| Formula | Symmetry | Case | measured | Theory | Remark | Result |
|---|---|---|---|---|---|---|
| Cu2PS4 | I-42m, #121 | Sb(P), sublattice concentration 1/8 | - | SevenNet-l3i5 (machine-learned potential) | - | substitution energy E_sub 1.03 eV |
| Ti3TaNb | - | (110)-oriented film, film thickness ~10 Å, plane indexed on the ordered lattice, Hf replacing the outermost Nb atoms | - | r2SCAN | - | workfunction 3.47 eV |
| MAX-phase Ti2GaC | - | Mo(Ti), sublattice concentration 1/16 | - | r2SCAN-L | - | density of states N(E) averaged over approximately EF ± 0.4 eV 0.389 states/eV per atom |
| CoCu2Al4(010) slab | Cm, #8 | 4.1 Å thick film | - | PBEsol | - | magnetic moment per atom 0.15 μB per atom |
| Sc4NiPt3Cu4Sn4 | P-43m, #215 | - | - | r2SCAN | - | density of states N(E) averaged over approximately EF ± 0.4 eV 0.335 states/eV per atom; E_mix (ref. ScPtCuSn and ScNiCuSn, both F-43m) 1.082 meV per atom |
| La7Ir3 | P63mc | neutral La vacancy (site 1 of 3), 40-atom cell, Ir-rich | - | PET-OMAD-S (machine-learned potential) | - | ΔEf 1.10 eV |
| ZrWCoSi2 | I-4m2 | Nb substituting for W, 1 in 5 | - | vdW-DF-cx | - | density of states N(E) averaged over approximately EF ± 0.4 eV 0.903 states/eV per atom; spin polarization around the Fermi energy -12.48 %; M_tot per cell 5.127 μ_B; maximum spin magnetic moment on a single atom 0.795 μ_B |
| BaAu2InSn(100) slab | I-4m2, #119 | 9.3 Å thick film | - | TM | doubtful: it includes the strain energy of another functional's geometry | specific surface energy 0.85 J/m2 |
| CoPdNi2 | I-4m2, #119 | - | - | HISS | doubtful: the cells may be in different spin or electronic states, so their differences needn't come from the stated change | magnetic moment per atom 1.08 μB per atom |
| Ba2WO5 | Pnma, #62 | Ca(W), sublattice concentration 1/4 | - | HISS | - | calculated HOMO-LUMO gap 2.562 eV; M_tot per cell 2 μ_B; maximum spin magnetic moment on a single atom 0.884 μ_B |
| Nb3CN2 | R32, #155 | Hf(Nb) (site 1 of 2), sublattice concentration 1/24 | - | r2SCAN+SOC | - | density of states N(E) averaged over approximately EF ± 0.4 eV 0.353 states/eV per atom |
| TiMo2Ga2(100) slab | P4/mbm, #127 | 13.3 Å thick film | - | r2SCAN | - | density of states N(E) averaged over approximately EF ± 0.2 eV 0.678 states/eV per atom |
| Pt8Te | I4/mmm, #139 | - | - | r2SCAN | - | density of states N(E) averaged over approximately EF ± 0.2 eV 0.902 states/eV per atom |
| Ni2InBi3 | P42/mcm, #132 | - | - | PET-OMat-S (machine-learned potential) | - | bulk modulus 75 GPa |
| BaPt | P63/mmc, #194 | - | volume = 30.01 Å³/atom (293 K, diffraction) | r2SCAN | - | V/N 30.4 Å^3/atom |
| Sn3GeS3Se5 | Pm, #6 | Te(Se) (site 1 of 5), sublattice concentration 1/10 | - | r2SCAN+D3(BJ) | - | unit-cell edge length a 6.445 angstrom; b 3.734 angstrom; c-axis length 12.38 angstrom; ⟨dNN⟩ (dopant site, 3-fold coordination) 2.854 angstrom; atomic volume change ΔΩ/Ω0 2.104 % |